Pt₂MnSe₆, neutral Va_Se (next to 1 Mn and 2 Pt) in a sheet, 27-atom cell / DFT-PBEsol (remark: doubtful) / ionization potential 5.19 eV
L10 PtV / PET-OMAD-S (machine-learned potential) / atomic volume 13.8 Å³/atom; vs experiment: volume = 14.08 Å³/atom (diffraction)
NbRuCu4 in F-43m, Pd substituting for Ru, 25% Pd / MVS / DOS within ~0.4 eV of EF 0.489 states/eV per atom
Sn₃Si₁₃ in Cm, No. 8, Co_Si (site 5 of 13), 1 in 26 / MS2 (remark: doubtful: it includes the strain energy of another functional's geometry) / substitutional energy 1.99 eV
SnInSb in P6₃mc, No. 186 / DFT-PBEsol / lattice parameter a 4.242 angstrom / length of lattice vector c 11.09 angstrom / density 6.824 g/cm3 / mean nearest-neighbour distance 3.018 angstrom / minimum interatomic distance 2.990 angstrom
(010) In₂GeTe₆ surface in C2/c, No. 15, 13.4 Å film / SevenNet-0 (machine-learned potential) / surface energy 0.07 J/m2
SnTi₂S₂SeTe₃ in P1, No. 1 / SCAN / DOS within ~0.4 eV of EF 0.415 states/eV per atom
Cu₂SiS₃ in Cmc2₁, No. 36 / r²SCAN+D3(BJ)-ATM / calculated largest gap near EF 1.622 eV / calculated energy of the lowest unoccupied state relative to the highest occupied state 1.622 eV; vs experiment: Cu2SiS3 (phase not stated): band gap = 2.56 eV
PtSrRa₂O₆ in Fm-3m, No. 225 / DFT-PBEsol / calculated VBM–CBM gap 0.00 eV
Zn2GaNO2 in Cmc21, (100) surface, 4.8 Å film / vdW-DF3-opt1 (remark: doubtful: it includes the strain energy of another functional's geometry) / surface energy 1.07 J/m2
Ga₂In₃PAs₄ in Cm, No. 8 / SevenNet-l3i5 (machine-learned potential) / Hill shear modulus 27.96 GPa / E_VRH 71.42 GPa / Poisson's ratio (Voigt–Reuss–Hill average) 0.278 / Vickers hardness HV from an empirical formula 4.221 GPa / longitudinal sound velocity vl (polycrystalline) 4.223 km/s / S-wave velocity of the polycrystalline material 2.343 km/s
Sc₄Sb₂AsTe in P2/m, No. 10, Ge_As, 1 in 4 / HSE12s / DOS within ~0.4 eV of EF 0.233 states/eV per atom
(10-10) Cs₃ClBr₂ surface in P-3m1, No. 164, 17.4 Å film / PBEsol+D3(BJ) (remark: doubtful: it includes the strain energy of another functional's geometry) / surface energy 0.36 J/m2
Mo₃Nb₂ in P4/mmm, No. 123, neutral Hᵢ, 40-atom cell, Mo-rich / BEEF-vdW (remark: doubtful: it includes the strain energy of another functional's geometry) / formation enthalpy 0.22 eV
tetragonal TiSrO₃, As_O (6-fold site), 1 in 24 / HISS / calculated energy of the lowest unoccupied state relative to the highest occupied state 0.000 eV / total spin magnetic moment of the cell 1 μ_B / maximum local spin moment 0.455 μ_B
BiPd₂Te₃ in P-3m1, No. 164, Se_Te, 1 in 18 / TM / DOS within ~0.4 eV of EF 0.496 states/eV per atom
Cs₃H₂F in P-3m1, No. 164, neutral Csᵢ, 24-atom cell, from the pure elements / DFT-PBEsol / formation enthalpy 2.59 eV
NiPd₃Fe₂Mn₂ in F222, No. 22 / DFT-PBEsol (remark: doubtful: the cell and its end members may not have kept one structure) / Mn₄Pd₃Ni–Fe₄Pd₃Ni mixing energy (I4/mmm endmembers as reference) 42.24 meV per atom
AlB2-type VB₂, Te_B, 6.25% Te / DFT-PBEsol / DOS within ~0.4 eV of EF 0.556 states/eV per atom
Ta3Cr in P4/mmm, (110) surface, 4.5 Å film / DFT (LDA) / WF 4.40 eV
RbSr2BiO5 in Immm, (100) surface, 6.3 Å film / DFT-r2SCAN / electron affinity χ 2.96 eV
Mn2SnF6 in P-31m / DFT-r2SCAN / maximum local spin moment 4.427 μ_B
GaS in R-3m, No. 166, Sc_Ga, 1 in 14 / r²SCAN+D3(BJ)-ATM / substitutional energy -1.34 eV
Ba2BiTaO6 in C2/m, V substituting for Bi, 1 in 4 / DFT-r2SCAN / calculated energy of the lowest unoccupied state relative to the highest occupied state 0.748 eV